Computed values

GdPdBi in F-43m; HSEsol; spin magnetic moment of Gd 7.06 μB
GdScS3 in #62; vdW-DF3-opt2; spin magnetic moment of Gd 6.89 μB
Gd(NO3)(OH)2 in P21; r2SCAN0; spin magnetic moment of Gd 6.92 μB
Gd3Ga5O12 in #230; r2SCAN meta-GGA; spin magnetic moment of Gd 6.88 μB
Gd4GaSbS9 in Aea2; DFT (PBEsol); spin magnetic moment of Gd 6.88 μB
GdRh2 in #227; HSE06 hybrid DFT; spin magnetic moment of Gd 7.12 μB
GdPd in #63; PBE0; spin magnetic moment of Gd 7.12 μB
Gd2O3 in #206; vdW-DF3-opt2; spin magnetic moment of Gd 6.79 μB
K3GdF6 in P21/c; B3LYP; spin magnetic moment of Gd 6.84 μB
GdN in Fm-3m; r2SCAN+D4; spin magnetic moment of Gd 6.92 μB; vs measured: GdN (Fm-3m): ordered moment 7 μB (film, 79.4 nm, for Gd, SQUID saturation magnetisation)
GdRh in Pm-3m; vdW-DF-cx; spin magnetic moment of Gd 6.95 μB; spin magnetic moment of Rh 0.06 μB
GdAlO3 perovskite; optB86b-vdW; spin magnetic moment of Gd 6.80 μB; vs measured: ordered moment 6.1 μB (for Gd, below 0.83 of the Néel temperature, neutron diffraction)
GdPd3 in #221; vdW-DF2; spin magnetic moment of Gd 6.94 μB
rock-salt GdAs; B3LYP; spin magnetic moment of Gd 7.03 μB
GdRh2Si2 in #139; r2SCAN+rVV10; spin magnetic moment of Gd 7.14 μB
cubic Laves phase GdFe2; r2SCAN0; spin magnetic moment of Gd 7.87 μB; spin magnetic moment of Fe 3.17 μB
cubic Laves phase GdAl2; r2SCAN meta-GGA; spin magnetic moment of Gd 7.34 μB
orthorhombic GdFeO3; BLYP; spin magnetic moment of Gd 6.79 μB; spin magnetic moment of Fe 3.54 μB
CsGdHgSe3 in #63; r2SCAN meta-GGA; spin magnetic moment of Gd 6.99 μB
GdSi in Pnma; PBE+D3; spin magnetic moment of Gd 7.04 μB
Gd2CuO4 in #139; r2SCAN+D4; spin magnetic moment of Gd 6.84 μB; spin magnetic moment of Cu 0.48 μB
GdAgGe in #189; DFT-LDA; spin magnetic moment of Gd 6.95 μB
GdNi in #63; r2SCAN+rVV10; spin magnetic moment of Gd 7.15 μB; spin magnetic moment of Ni 0.16 μB; vs measured: ordered moment 0.12 μB (for Ni, roughly, spin and orbital parts together, opposite to the Gd moments, at 25 K, by x-ray magnetic circular dichroism, on a polycrystal)
GdPt in Pnma; rev-vdW-DF2; spin magnetic moment of Gd 6.96 μB